Computed values

When Ba2CaF6 [Immm, No. 71] is calculated with DFT-r2SCAN, the volume is 17.6 Å³/atom. We ran DFT-r2SCAN on InI [Cmcm, No. 63] and found that its calculated least direct gap is 1.62 eV. When MgSc2Se4 [Cmmm] is calculated with HSE06+D3, the formation energy is -1.74 eV/atom. We ran DFT-r2SCAN on AgP8I [Pc, No. 7] and found that its formation energy is -0.03 eV/atom. We ran DFT-PBEsol on Re2OsSi2 [I4/mmm, No. 139] and found that its density is 15.68 g/cm³ and its states at Fermi level is 0.32 per eV per atom. We ran DFT-r2SCAN on Hf5Ti2C [P-3m1, No. 164] and found that its formation energy is -0.25 eV/atom. When BiRhS [Pca21, No. 29] (temperature: 300) is calculated with Boltzmann equation in PBEsol, the mean lattice thermal conductivity at 300 K by the Boltzmann equation in PBEsol is 16.58 W/(m K). When CsBrClF [Cm, No. 8] is calculated with DFT-HSE06, the calculated band gap is 4.19 eV. We ran r²SCAN+rVV10 on Cs2NaBi [P63/mmc, No. 194] and found that its formation energy is -0.53 eV/atom. We ran r²SCAN+rVV10 on Zn2NCl [I-42d, No. 122] and found that its formation energy is -0.67 eV/atom. When TlFeSe2 [C2/m, No. 12] is calculated with DFT-r2SCAN, the density is 6.38 g/cm³ and the cohesive energy is 3.44 eV/atom. When BeZr3N4 [R3m] is calculated with DFT-r2SCAN, the net magnetic moment is 0.00 μB/atom. When SrCdGeSe4 [Ama2, No. 40] is calculated with r²SCAN, static, by perturbation theory, the powder-averaged static d is 17.72 pm/V and the largest static d for like polarisations is 27.18 pm/V. We ran a fit to the RPA's screening (on r²SCAN's bands) on GaSiS [R-3m, No. 166] and found that its inverse range of the screening is 1.23 Å⁻¹. When AgTa4S8 [Pm, No. 6] is calculated with r²SCAN+rVV10, the density is 7.11 g/cm³, the energy above competing phases is 7 meV/atom, the cohesive energy is 5.83 eV/atom and the states at Fermi level is 0.37 per eV per atom. We ran r²SCAN+rVV10 on Ba2Zn [I4/mmm, No. 139] and found that its share of sunlight that a flat surface absorbs is 43 %, its plasmonic quality −ε1/ε2 at 1550 nm is 0.20, its reflectance at 1550 nm is 63 %, its transmittance of daylight through a film 10 nm thick is 46 %, its contrast of the reflectance between polarisations at 1550 nm is 8 points and its ratio of the second-greatest to the greatest of the three principal plasma energies is 1. When BaHf2SnO6 [R3m, No. 160] is calculated with r²SCAN+rVV10, the density is 8.16 g/cm³, the energy above competing phases is 93 meV/atom and the cohesive energy is 6.84 eV/atom. When CaHF [F-43m, No. 216] is calculated with the Bethe-Salpeter equation (on r²SCAN's bands), the total oscillator strength of the first bright exciton is 8.71 per nm³, the height of the lowest singlet exciton above the lowest triplet is 452.4 meV, the best-polarised oscillator strength of the first bright exciton is 8.7 per nm³, the binding energy of the lowest singlet exciton by the Bethe-Salpeter equation is 1.883 eV, the height of the first bright exciton above the lowest singlet is 0.000 meV and the separation of the lowest singlet from the first that isn't dark is 0.000 meV. We ran r²SCAN+D4 on Cu2WSe4 [Pma2] and found that its formation energy is -0.35 eV/atom. When Ca4NCl5 [C2/m] is calculated with DFT-r2SCAN, the net magnetic moment is 0.00 μB/atom. We ran DFT-r2SCAN on Ba2BiInO6 [Fm-3m, No. 225] and found that its formation energy is -2.14 eV/atom. When LaIrP [P213, No. 198] is calculated with DFT-PBEsol, the volume is 20.4 Å³/atom. We ran r²SCAN+rVV10 on Li2CaGeO4 [I-42m, No. 121] and found that its density is 3.71 g/cm³, its energy above competing phases is -23 meV/atom and its cohesive energy is 5.11 eV/atom. When ZrCl3 [P-62m, No. 189] is calculated with r²SCAN+D4, the volume is 27.2 Å³/atom. Measurements on ZrCl3 (C2/m) find a volume of 40.84 Å³/atom (diffraction). When TlPdPS4 [I4/mcm, No. 140] is calculated with r²SCAN+rVV10, the density is 4.18 g/cm³, the energy above competing phases is 11 meV/atom and the cohesive energy is 3.67 eV/atom. We ran r²SCAN, for the best-conducting or the mean polarisation on Th2Pd [I4/mcm, No. 140] and found that its energy of the lowest plasmon for the best-conducting or the mean polarisation is 12.68 eV. We ran DFT-PBEsol on Rb2Nb4O5F2 [I4/mmm, No. 139] and found that its logarithmic mean energy of the phonons that couple is 28.9 meV and its product of λ and the phonons' mean square energy is 265 meV². When LiGdReH6 [R3m, No. 160] is calculated with DFT-r2SCAN (remark: the magnetic order is undecided), the net magnetic moment is 0.89 μB/atom. We ran DFT-HSE06 on anatase (TiO2) and found that its calculated band gap is 3.59 eV. Experiment gives TiO2 (I41/amd) a band gap of 3.2 eV (anatase). We ran r²SCAN+rVV10 on epsilon-VO(PO4) [Cc] and found that its calculated band gap is 2.04 eV. We ran r²SCAN+rVV10 on LiYSe2 [R3m, No. 160] and found that its volume is 24.4 Å³/atom. We ran PET-MAD, harmonic (on a structure that the potential relaxed and DFT didn't) on ZrAsTe [P4/nmm, No. 129] and found that its lowest optical phonon at Γ (negative if imaginary) by a learned potential is 58 cm⁻¹, its highest phonon at Γ without the LO shift by a learned potential is 226 cm⁻¹, its lowest phonon among the waves that double the cell (negative if imaginary) by a learned potential is 17 cm⁻¹, its most imaginary phonon (negative, or 0 if there is none) by a learned potential is 0 cm⁻¹, its top of the phonon spectrum by a learned potential is 229 cm⁻¹ and its mean phonon frequency by a learned potential is 137 cm⁻¹.